Computed values

| formula | space group | system | method | remark | result | measured |
|---|---|---|---|---|---|---|
| Ag4 Br1 I1 O1 | I4mm | - | DFT-HSE06 | - | computed smallest direct gap 2.562 eV | - |
| O8 P2 Sr1 Zr1 | P-3m1 | - | SevenNet-0 (machine-learned potential) | - | lowest optical phonon at the zone centre (negative if imaginary) -37.87 cm⁻¹ | - |
| Tl2Ga2S3Te | P3m1 | - | HSE06+D3(BJ) | - | computed smallest direct gap 0.707 eV | - |
| AgInGa4Te3SSe4 | Cm | - | DFT-PBEsol | - | volume 26.7 Å³/atom | - |
| Co5 Gd2 Ir1 Pt4 | Immm | - | DFT-PBEsol | - | energy of mixing from GdIr3Pt2 and GdCo3Pt2 in the P6/mmm structure 0.713 meV/atom; Poisson's ratio (Hill average) 0.325; longitudinal speed of sound in a polycrystal 4.361 km/s; transverse speed of sound in a polycrystal 2.220 km/s; elastic Debye temperature 296.6 K | - |
| Cs1 Li1 Rb1 Sb1 | P21/m | - | SCAN+rVV10 | - | volume 40.4 Å³/atom | - |
| Ta4Nb2C3 | P3m1 | - | r2SCAN-L | - | density of states within about 0.2 eV of the Fermi level 0.259 states/eV per atom | - |
| Hf1 Pt2 Sc2 | P-3m1 | - | DFT-HSE06 | - | volume 20.5 Å³/atom | - |
| AuGa5 | P-62m | - | DFT (LDA) | - | formation energy -0.02 eV/atom | - |
| Bi2 Ga1 In1 S2 | Cm | - | r2SCAN+D3(BJ) | - | shortest distance from Ga to its first shell of neighbours 2.365 Å; longest distance from Ga to its first shell of neighbours 2.694 Å | - |
| Pt3B2 | R-3c | - | DFT-r2SCAN | - | density of states within about 0.2 eV of the Fermi level 0.134 states/eV per atom | - |
| CaWO4 | I41/a | - | TASK | - | computed smallest direct gap 5.312 eV | - |
| NbWV2Ge2 | P4mm | - | DFT-PBEsol | - | lowest optical phonon at the zone centre (negative if imaginary) 82.84 cm⁻¹ | - |
| Ag3 Au1 Se1 Te1 | R3 | (0001) biaxial strain, ε = +0.8% | revTPSS | - | energy relative to the unstrained cell 0.767 meV/atom; mean in-plane stress, positive in tension 0.703 GPa | - |
| Ti2Se3Te | P-6m2 | - | r2SCAN+rVV10 | - | lowest optical phonon at the zone centre (negative if imaginary) 12.89 cm⁻¹ | - |
| Al4 Ge2 La1 Ni1 | R-3m | (0001) biaxial strain, ε = +2% | DFT-r2SCAN | without LO-TO splitting | highest zone-center phonon 337 cm-1 | - |
| Cu1 La1 S2 | Pmma | - | DFT-PBEsol | - | volume 23.8 Å³/atom | Cu1 La1 S2 (P21/c): volume 20.70 Å³/atom (diffraction) |
| C4 Nb2 Si1 Ti1 | P3m1 | - | PET-OMat-S (machine-learned potential) | - | formation energy 0.02 eV/atom | - |
| lutetium disilicate (Lu2Si2O7) | Fd-3m | - | r2SCAN+rVV10 | - | volume 9.7 Å³/atom | Lu2Si2O7 (C2/m): volume 12.51 Å³/atom (293 K, diffraction) |
| S3 Se3 Sn2 Zr1 | P3m1 | (0001) biaxial strain, ε = +0.5% | HSE06+D3(BJ) | - | lowest optical phonon at the zone centre (negative if imaginary) 24.85 cm⁻¹ | - |
| Cd2 O1 S1 Te4 Zn4 | C2 | - | DFT-PBEsol | - | shear modulus (Hill average) 19.85 GPa; Young's modulus (Hill average) 53.34 GPa; highest zone-centre vibration of the computed cell 368.2 cm⁻¹; energy of mixing from CdZn2STe2 and CdZn2OTe2 in the Imm2 structure -2.162 meV/atom; Poisson's ratio (Hill average) 0.343; longitudinal speed of sound in a polycrystal 3.780 km/s | - |
| Cd3S2Se | P-4m2 | - | DFT-r2SCAN | - | volume 26.5 Å³/atom | - |
| Ti4 W5 | P-3m1 | - | DFT-PBEsol | - | computed band gap 0.00 eV | - |
| Ag1 As1 Au2 S4 | I-42m | - | HISS+SOC | - | computed band gap 0.60 eV | - |